| Formula | Space group | Case | Method | Result | measured |
|---|---|---|---|---|---|
| Gd2Sn2O7 | Fd-3m, #227 | - | DFT-PBEsol | a-axis lattice constant 10.46 Å; ρ 7.705 g/cm³; average nearest-neighbor distance ⟨dNN⟩ 2.119 Å; shortest center-to-vertex distance in the O coordination polyhedron 2.064 Å; longest O–neighbour distance in the first coordination sphere 2.265 Å | a = 10.459 Å (powder X-ray diffraction) |
| Hf2N2BrI | Pmm2, #25 | - | rev-vdW-DF2 | a-axis lattice constant 3.631 Å; b-axis length 4.103 Å; c-axis lattice parameter 9.032 Å; ρ 7.302 g/cm³; average nearest-neighbor distance ⟨dNN⟩ 2.364 Å | - |
| Pu2Co | P-62m, #189 | +3.6% biaxial strain parallel to (0001) | DFT-PBEsol | a-axis lattice constant 7.181 Å; c-axis lattice parameter 3.896 Å; ρ 15.66 g/cm³; average nearest-neighbor distance ⟨dNN⟩ 2.761 Å; shortest center-to-vertex distance in the Pu coordination polyhedron 2.673 Å; longest Pu–neighbour distance in the first coordination sphere 3.766 Å | unstrained Pu2Co (Fe2P type, P-62m): density = 14 g/cm³ (X-ray); unstrained Pu2Co (P-62m): a = 7.902, c = 3.549 Å (X-ray diffraction) |
| AuCl3 | P21/c, #14 | 2 GPa | r2SCAN+D3(BJ) | a-axis lattice constant 6.177 Å; b-axis length 10.66 Å; c-axis lattice parameter 6.019 Å; ρ 5.408 g/cm³; average nearest-neighbor distance ⟨dNN⟩ 2.281 Å; shortest center-to-vertex distance in the Cl coordination polyhedron 2.258 Å | AuCl3 (P21/c): a = 6.57, b = 11.04, c = 6.44 Å (X-ray cell quoted from Acta Cryst. 11, on the paper's own axes); AuCl3 (monoclinic, P21/c) at ambient pressure: density = 4.7 g/cm³ (298 K) |
| Ag3Pd3InSb | Imm2, #44 | - | DFT-r2SCAN | a-axis lattice constant 4.791 Å; b-axis length 4.791 Å; c-axis lattice parameter 12.23 Å; ρ 10.41 g/cm³; average nearest-neighbor distance ⟨dNN⟩ 2.774 Å; shortest center-to-vertex distance in the Pd coordination polyhedron 2.749 Å | - |
| BaSrAl4S4Se4 | C222, #21 | - | DFT-HSE06 | a-axis lattice constant 6.083 Å; b-axis length 11.02 Å; c-axis lattice parameter 11.08 Å; ρ 3.474 g/cm³; average nearest-neighbor distance ⟨dNN⟩ 2.436 Å | - |
| Hf2FeIr3 | Cmmm, #65 | uniaxial [001] strain of +1.5% | DFT-PBEsol | a-axis lattice constant 3.993 Å; b-axis length 12.22 Å; c-axis lattice parameter 3.782 Å; ρ 17.81 g/cm³; average nearest-neighbor distance ⟨dNN⟩ 2.703 Å; shortest center-to-vertex distance in the Ir coordination polyhedron 2.667 Å | - |
| WFe2Ni | P4/mmm, #123 | -1.6% biaxial strain parallel to (001) | DFT-PBEsol | a-axis lattice constant 3.551 Å; c-axis lattice parameter 3.584 Å; ρ 13.01 g/cm³; average nearest-neighbor distance ⟨dNN⟩ 2.511 Å; shortest center-to-vertex distance in the Fe coordination polyhedron 2.511 Å; longest Fe–neighbour distance in the first coordination sphere 2.523 Å | - |
| CdZrSi2O7 | C2, #5 | uniaxial [100] strain of -3% | DFT-HSE06 | a-axis lattice constant 6.608 Å; b-axis length 8.719 Å; c-axis lattice parameter 4.788 Å; ρ 4.590 g/cm³; average nearest-neighbor distance ⟨dNN⟩ 1.716 Å; shortest center-to-vertex distance in the Cd coordination polyhedron 2.207 Å | - |
| C2H9N11O8 | C2/c, #15 | 2 GPa | r2SCAN+D3(BJ) | a-axis lattice constant 11.32 Å; b-axis length 8.043 Å; c-axis lattice parameter 12.11 Å; ρ 2.082 g/cm³; average nearest-neighbor distance ⟨dNN⟩ 1.141 Å; shortest center-to-vertex distance in the C coordination polyhedron 1.309 Å | C2H9N11O8 (C2/c): a = 11.682, b = 8.145, c = 13.002 Å (single crystal, 85 K, single-crystal X-ray diffraction, on the paper's own axes) |
| Ag5PdAl | P1, #1 | 12 GPa | DFT-r2SCAN | a-axis lattice constant 4.735 Å; b-axis length 4.854 Å; c-axis lattice parameter 4.866 Å; ρ 10.48 g/cm³; average nearest-neighbor distance ⟨dNN⟩ 2.704 Å; shortest center-to-vertex distance in the Pd coordination polyhedron 2.659 Å | - |
| CaMn2C2 | Fddd, #70 | spin-restricted | DFT-PBEsol | a-axis lattice constant 6.063 Å; b-axis length 8.288 Å; c-axis lattice parameter 8.960 Å; ρ 5.133 g/cm³; average nearest-neighbor distance ⟨dNN⟩ 2.042 Å | - |
| W2Re2S5Te3 | P3m1, #156 | - | r2SCAN+D3(BJ) | a-axis lattice constant 3.235 Å; c-axis lattice parameter 26.43 Å; ρ 8.894 g/cm³; average nearest-neighbor distance ⟨dNN⟩ 2.508 Å; shortest center-to-vertex distance in the Te coordination polyhedron 2.698 Å; longest Te–neighbour distance in the first coordination sphere 2.779 Å | - |
| Ca2Rh3Zn | R-3m, #166 | uniaxial [0001] strain of -1% | DFT-r2SCAN | a-axis lattice constant 5.453 Å; c-axis lattice parameter 12.32 Å; ρ 7.136 g/cm³; average nearest-neighbor distance ⟨dNN⟩ 2.725 Å; shortest center-to-vertex distance in the Zn coordination polyhedron 2.587 Å; longest Zn–neighbour distance in the first coordination sphere 2.587 Å | - |
| Y5Cu4Ga | P4/mmm, #123 | uniaxial [001] strain of -1.2% | DFT-r2SCAN | a-axis lattice constant 3.495 Å; c-axis lattice parameter 17.25 Å; ρ 6.056 g/cm³; average nearest-neighbor distance ⟨dNN⟩ 3.003 Å; shortest center-to-vertex distance in the Cu coordination polyhedron 2.992 Å; longest Cu–neighbour distance in the first coordination sphere 3.016 Å | - |
| Rh5Co | P4/mmm, #123 | - | DFT-PBEsol | a-axis lattice constant 2.660 Å; c-axis lattice parameter 11.06 Å; ρ 12.17 g/cm³; average nearest-neighbor distance ⟨dNN⟩ 2.608 Å | - |